LaZn2Al2 (I4/mmm): calculated and measured properties

### Volume
| source | value | notes |
|---|---|---|
| HSE06 | 20.05 Å³/atom | calculated |
| r²SCAN | 19.75 Å³/atom | calculated |
| PET-OMat-S (machine-learned potential) | 20.1 Å³/atom | calculated |
| WC | 19.34 Å³/atom | calculated |
| r2SCAN-L | 19.62 Å³/atom | calculated |
| LDA | 18.77 Å³/atom | calculated |
| r2SCAN+rVV10 | 19.56 Å³/atom | calculated |
| SevenNet-0 (machine-learned potential) | 20 Å³/atom | calculated |
| PBEsol | 19.29 Å³/atom | calculated |
| PBE | 20.06 Å³/atom | calculated |
| measured | 20.29 Å³/atom | diffraction |

### Lattice constant c
| source | value | notes |
|---|---|---|
| r²SCAN | 10.94 Å | calculated |
| PBEsol | 10.86 Å | calculated |
| measured | 11.015 Å | diffraction |

### Lattice constant a
| source | value | notes |
|---|---|---|
| PBEsol | 4.214 Å | calculated |
| r²SCAN | 4.246 Å | calculated |
| measured | 4.292 Å | diffraction |